Compound	Symmetry	Case	Theory	Result	measured
BiAsO3	P21/m	-	r2SCAN meta-GGA	mean electron effective mass 0.60 m_e	-
Mg5In2Ga	I4/mcm	-	r2SCAN meta-GGA	net magnetic moment 0.00 μB/atom	-
InSn2Cl5	I4/mcm	(211) surface	r²SCAN+rVV10	surface energy 0.23 J/m2	-
Be2GeSiN4	P-4m2	temperature: 300	r2SCAN meta-GGA	lattice thermal conductivity in its best direction at 300 K by the Boltzmann equation in r2SCAN 180.76 W/(m K); mean lattice thermal conductivity with one isotope of each element at 300 K by the Boltzmann equation in r2SCAN 171.24 W/(m K); share of the heat-carrying phonons' scattering that is by four-phonon collisions at 300 K by the Boltzmann equation in r2SCAN 2.0 %; free path beyond which half of the heat is carried at 300 K by the Boltzmann equation in r2SCAN 103.0 nm; lattice thermal conductivity along a at 300 K by the Boltzmann equation in r2SCAN 180.76 W/(m K); lattice thermal conductivity along b at 300 K by the Boltzmann equation in r2SCAN 180.76 W/(m K)	-
KTl3Cu4O4	Cm	temperature: 300, bands: hse06, carriers: holes, doping: 19	phonons at Γ and the response to a field (r²SCAN+U)	static permittivity, as AMSET was given it 12.3; polar phonon's effective energy 21 meV	-
Fe7TaO12	C2/m	-	r2SCAN meta-GGA	density 5.71 g/cm³; energy above competing phases 92 meV/atom; cohesive energy 5.54 eV/atom; states at Fermi level 0.28 per eV per atom	-
BaMoO2F	P4/mmm	-	r²SCAN+U	volume 14.6 Å³/atom	-
RhBO3	R-3c	(10-14) surface	r2SCAN meta-GGA	ionization energy 6.33 eV	-
Sc3Mg7N2	R-3m	-	r2SCAN meta-GGA	density 2.41 g/cm³; energy above competing phases 5 meV/atom; cohesive energy 3.54 eV/atom; states at Fermi level 0.40 per eV per atom	-
Pt5SiSb	P4/mmm	-	r2SCAN meta-GGA	volume 16.1 Å³/atom	-
Mn4Ti3Ge5O20	P-1	-	HSE06, on the structure from r²SCAN+U, of the electrons alone, at long wavelengths	refractive index 1.995; birefringence 0.112	-
LiCuS	F-43m	-	r2SCAN meta-GGA	shear modulus 45 GPa; Young's modulus 111 GPa	-
KMoO2F	P3121	-	r²SCAN+rVV10	net magnetic moment 0.00 μB/atom	-
Ti3Nb2C3N2	R3m	-	r2SCAN meta-GGA	shear modulus 209 GPa; Young's modulus 506 GPa	Ti3Nb2C3N2 (alloy, Fm-3m): Young's modulus = 480 GPa (sound velocity)
Ba4Bi3TeO12	R-3	-	r²SCAN+rVV10	net magnetic moment 0.00 μB/atom	-
KNaIn2O4	R-3m	-	r2SCAN meta-GGA	volume 13.4 Å³/atom	-
TiMoB4	Immm	-	r2SCAN meta-GGA	calculated band gap 0.00 eV	-
HfP2S6	R3	-	DD-r²SCANH with spin-orbit coupling	excess of the least direct gap over the band gap by DD-r2SCANH 0.06 eV	-
FeSe2	Pa-3	-	HSE06 hybrid DFT	calculated least direct gap 1.58 eV	-
Ti2GaO	P6_3/mmc	-	r2SCAN meta-GGA	ratio of the second-greatest to the greatest of the three principal plasma energies 0.75; share of sunlight that a flat surface absorbs 43 %; transmittance of daylight through a film 10 nm thick 21 %; plasmonic quality −ε1/ε2 at 633 nm 0.15; reflectance at 633 nm 62 %; contrast of the reflectance between polarisations at 633 nm 16 points	-
Sc10TaNb9O40	C2	-	r2SCAN meta-GGA	energy above competing phases 35 meV/atom	-
MnNiZn	Cmcm	-	r2SCAN meta-GGA	largest atomic moment 3.65 μB; magnetisation 0.00 T; size of the spin polarisation at Fermi level 0.00 %; lead of parallel spins over the best other order -38 meV per magnetic atom	-
SrGa5Si	P4/mmm	-	r²SCAN, from the optical spectrum	plasma energy of the free electrons 6.44 eV	-
LiTaIrGa	F-43m	-	r²SCAN with the gap of HSE06, with independent particles	highest principal refractive index at 1550 nm 4.19	-